First-principles data

Calculations on betaII-Li3VO4 (-0.75% biaxial strain in the (001) plane) with DFT-PBEsol yield a volume of 10.4 Å³/atom. In experiments on unstrained Li3VO4 (Pmn21), the volume is 10.65 Å³/atom (diffraction).
With PET-MAD-S 1.6 (machine-learned potential), we obtain for wurtzite GaN (at 4 GPa) a volume of 11.1 Å³/atom. As measured, GaN (P63mc) at ambient pressure has a volume of 11.52 Å³/atom (diffraction).
Calculations on Rb4ZrSe4 (P-43m) (-1% biaxial strain in the (110) plane) with DFT-PBEsol yield a volume of 36.5 Å³/atom.
With PET-MAD-S 1.6 (machine-learned potential), we obtain for zinc-blende TiC (F-43m) a volume of 13.1 Å³/atom. As measured, TiC (Fm-3m) has a volume of 10.13 Å³/atom (diffraction).
Calculations on GaBAs2 (P3m1) with DFT-PBE yield a volume of 18.6 Å³/atom.
Calculations on CuLaOTe (P4/nmm) with DFT-PBEsol yield a volume of 19.6 Å³/atom.
Calculations on Fe2PdPt (P3m1) with PET-OMat-S (machine-learned potential) yield a volume of 14.0 Å³/atom.
Calculations on CoNiCuAl3 (Cmcm) (at 3 GPa) with DFT-PBEsol yield a volume of 11.9 Å³/atom.
Calculations on ScAuSi (P-6m2) with DFT-r2SCAN yield a volume of 17.7 Å³/atom. Experiment gives it a volume of 17.42 Å³/atom (diffraction).
With DFT-PBEsol, we obtain for Zn4P2S (P4/mmm) a volume of 17.2 Å³/atom.
With DFT-PBE, we obtain for Rb3NiPb4 (Pmmn) a volume of 41.1 Å³/atom.
Calculations on Pb2ZrTiO6 (P4mm) (+1.6% biaxial strain in the (001) plane) with PET-OMAD-S+D3(BJ) (machine-learned potential) yield a volume of 13.2 Å³/atom.